yellow-phase CsSnI3 (Pnma): calculated and measured properties

Volume
- calculated, DFT-HSE06: 45.91 Å³/atom
- calculated, MS2: 45.55 Å³/atom
- calculated, RPBE: 53.49 Å³/atom
- calculated, PBE+D3: 43.52 Å³/atom
- calculated, DFT-PBE: 47.31 Å³/atom
- calculated, DFT (LDA): 40.08 Å³/atom
- calculated, vdW-DF2: 48.74 Å³/atom
- calculated, PBE0: 46.2 Å³/atom
- calculated, DFT-PBEsol: 42.69 Å³/atom
- calculated, revPBE: 52.31 Å³/atom
- calculated, SCAN: 44.87 Å³/atom
- calculated, r²SCAN+rVV10: 43.35 Å³/atom
- calculated, BLYP: 53 Å³/atom
- calculated, DFT-r2SCAN: 45.45 Å³/atom
- lab: 43.59 Å³/atom (300 K, diffraction)